At the HSE06+D3 level, MgCr2O4 (space group Cmcm) shows a computed band gap Eg of 4.0 eV. As measured, MgCr2O4 (Fd-3m) has a band gap of 3.47 eV (nanostructure, UV-vis absorbance).
At the MS2 level, orthorhombic ZnGeN2 shows a computed band gap Eg of 1.9 eV. Experiment gives it a band gap of 3.4 eV (photoluminescence).